According to GW (G0W0 from r²SCAN), H₂KP (Imm2, orthorhombic) has a calculated energy band gap of 4.3 eV. According to HSE, MgCd2ZnO4 (R3m) has a calculated energy band gap of 1.5 eV. According to HSE, zirconium gallium germanide (ZrGa₂Ge) (I4/mmm, tetragonal) has a calculated energy band gap of 0.0 eV. At the evGW0@r²SCAN level, GeSi5N8 (F-43m) shows a calculated energy band gap of 5.1 eV. In experiments on BP (phase not stated), the band gap is 2.1 eV (indirect, approximate). According to HSE, BP (R3̄m, rhombohedral) has a calculated energy band gap of 1.5 eV. Experimentally, unstrained YC2 (I4/mmm) has a band gap of 0 eV (a metal, no gap). According to HSE, tetragonal YC2 (I4/mmm) (-2% uniaxial strain along [110]) has a calculated energy band gap of 0.0 eV. At the HSE level, Ti4Se7S (Cm) shows a calculated energy band gap of 0.0 eV. According to HSE, GeNiRuSiSr (C222₁, orthorhombic) has a calculated energy band gap of 0.0 eV.